ordered Mg0.5Hg0.5Te (P-4m2) was studied in r²SCAN, where its lowest optical phonon frequency at Γ (imaginary shown as negative) equals 31.06 cm-1.
GeC (P42/mnm) (on the lattice of SiC) was studied in GAM, where its lowest optical phonon frequency at Γ (imaginary shown as negative) equals -115.3 cm-1.
Ru2AlSi2 (P-3m1) (on the lattice of Co2AlSi2) was studied in HSE06, where its lowest optical phonon frequency at Γ (imaginary shown as negative) equals 165.7 cm-1.
Within r²SCAN, Sr2PtO4 (Cmmm) is found to have a lowest optical phonon frequency at Γ (imaginary shown as negative) of 87.56 cm-1, an average ε_∞ of 4.047 and a direction-averaged n(0) of 2.012.
Within GGA-PBEsol, In2Ga2N3Sb (Amm2) is found to have a lowest optical phonon frequency at Γ (imaginary shown as negative) of 56.65 cm-1.
Within r²SCAN, RbSrTlCl6 (P312) (on the lattice of CsSrTlCl6) is found to have a lowest optical phonon frequency at Γ (imaginary shown as negative) of 29.44 cm-1, an average ε_∞ of 2.465, a direction-averaged n(0) of 1.570 and a signed birefringence (n_ε − n_ω) of -0.091.
BaSrSb2O4Cl2 (Amm2) was studied in MACE-MPA-0+D3(BJ) (machine-learned potential), where its lowest optical phonon frequency at Γ (imaginary shown as negative) equals 80.66 cm-1.
Within GGA-PBEsol, Mg2GeO4 (magnesium orthogermanate) (Imma) (-1% uniaxial strain along [001]) is found to have a lowest optical phonon frequency at Γ (imaginary shown as negative) of 152.2 cm-1.
ordered Cd0.625Hg0.375S (P3m1) was studied in GGA-PBEsol, where its lowest optical phonon frequency at Γ (imaginary shown as negative) equals 16.24 cm-1.
Within MACE-MPA-0 (machine-learned potential), NbCoAg (P6_3/mmc) is found to have a lowest optical phonon frequency at Γ (imaginary shown as negative) of -37.56 cm-1.
Within LDA, H2HgNCl (Pmma) (+1% uniaxial strain along [010], other dimensions held) is found to have a lowest optical phonon frequency at Γ (imaginary shown as negative) of 45.06 cm-1.
Within HSE06, FeIrCu2 (P4mm) (remark: not the ground state) is found to have a lowest optical phonon frequency at Γ (imaginary shown as negative) of 99.91 cm-1.
Ge4S2SeTe (Cm) (at 1.5 GPa) was studied in MACE-MPA-0 (machine-learned potential), where its lowest optical phonon frequency at Γ (imaginary shown as negative) equals 61.28 cm-1.
Ta2TiAl9 (Fmmm) was studied in GGA-PBEsol, where its lowest optical phonon frequency at Γ (imaginary shown as negative) equals 100.7 cm-1, its electron-phonon coupling parameter equals 0.135 and its electron mean free path at 300 K equals 16.59 nm.
PbCd3TeSSe2 (Cm) (on the lattice of PbZn3TeSSe2) was studied in r²SCAN, where its lowest optical phonon frequency at Γ (imaginary shown as negative) equals 15.20 cm-1 and its direction-averaged n(0) equals 2.920.
Cd5HgZn2Te8 (P3m1) was studied in Stillinger-Weber (force field), where its lowest optical phonon frequency at Γ (imaginary shown as negative) equals 17.38 cm-1.
Within PET-OMat-S (machine-learned potential), In6GaP4As3 (R3m) is found to have a lowest optical phonon frequency at Γ (imaginary shown as negative) of 27.00 cm-1.
anticotunnite dilithium oxide (-0.8% uniaxial strain along [100]) was studied in GGA-PBEsol, where its lowest optical phonon frequency at Γ (imaginary shown as negative) equals 159.2 cm-1, its Tr(κ_L)/3 at 300 K equals 4.391 W/(m K) and its average κ_L at 300 K (isotopically pure) equals 4.414 W/(m K).
Ba2InPO6 (Fm-3m) (+0.75% biaxial strain in the (001) plane) was studied in GGA-PBEsol, where its lowest optical phonon frequency at Γ (imaginary shown as negative) equals 134.5 cm-1.
2H-tungsten(IV) selenide (P6_3/mmc) (-3% uniaxial strain along [0001]) was studied in rev-vdW-DF2, where its lowest optical phonon frequency at Γ (imaginary shown as negative) equals 27.64 cm-1, its Tr(κ_L)/3 at 300 K equals 34.74 W/(m K), its lattice thermal conductivity κ_⊥ (normal to c) at 300 K equals 49.71 W/(m K), its c-axis κ_lat at 300 K equals 4.812 W/(m K) and its average κ_L at 300 K (isotopically pure) equals 37.48 W/(m K). As measured, unstrained WSe2 (P63/mmc) has a thermal conductivity of 2.45 W/(m K) (along c, 295 K, time-domain thermoreflectance), a thermal conductivity of 40 W/(m K) (in the basal plane, 295 K, time-domain thermoreflectance) and a thermal conductivity of 2 W/(m K) (along c, bulk).
Within r²SCAN, hexagonal zinc metatitanate (+2.4% biaxial strain in the (0001) plane, other dimensions held) is found to have a lowest optical phonon frequency at Γ (imaginary shown as negative) of 117.7 cm-1, an average ε_∞ of 5.340, a direction-averaged n(0) of 2.311 and a signed birefringence (n_ε − n_ω) of -0.259.
Within rVV10, BiSb3S6 (Cm) (at 0.5 GPa) is found to have a lowest optical phonon frequency at Γ (imaginary shown as negative) of 48.13 cm-1.
Within GGA-PBEsol, Au2Ga2Te3Se (C2) (-1.2% biaxial strain in the (001) plane) is found to have a lowest optical phonon frequency at Γ (imaginary shown as negative) of 13.33 cm-1.
Within r²SCAN, TiAg5 (P4/mmm) (on the lattice of HfAg5) is found to have a lowest optical phonon frequency at Γ (imaginary shown as negative) of 55.81 cm-1.
NiAu2CuSn2 (Immm) was studied in HSE06, where its lowest optical phonon frequency at Γ (imaginary shown as negative) equals 47.25 cm-1.
Within r²SCAN, Au2AgNiIn2 (C2) (+2% biaxial strain in the (010) plane) is found to have a lowest optical phonon frequency at Γ (imaginary shown as negative) of 34.13 cm-1.
Within SG4, LiLuPdSn (F-43m) is found to have a lowest optical phonon frequency at Γ (imaginary shown as negative) of 138.1 cm-1 and a signed birefringence (n_ε − n_ω) of 0.000.
Sn2Te2SeS (Pm) was studied in PET-OMat-S (machine-learned potential), where its lowest optical phonon frequency at Γ (imaginary shown as negative) equals 49.81 cm-1.
Within GGA-PBEsol, AgCoB (P4/nmm) is found to have a lowest optical phonon frequency at Γ (imaginary shown as negative) of 92.45 cm-1.
Rb2Cu2HfS4 (C222) was studied in PET-MAD-S 1.6 (machine-learned potential), where its lowest optical phonon frequency at Γ (imaginary shown as negative) equals 50.60 cm-1.
ScCo3Al2 (P4/mmm) was studied in GGA-PBEsol, where its lowest optical phonon frequency at Γ (imaginary shown as negative) equals 146.3 cm-1.
TaNiSi (F-43m) (-1% biaxial strain in the (001) plane) was studied in GGA-PBEsol, where its lowest optical phonon frequency at Γ (imaginary shown as negative) equals 237.6 cm-1, its phonon-limited in-plane resistivity ρ_ab at 300 K equals 58.19 micro-ohm cm, its ρ_ph(300 K) along c equals 60.79 micro-ohm cm, its electron-phonon coupling parameter equals 1.074 and its electron mean free path at 300 K equals 1.769 nm.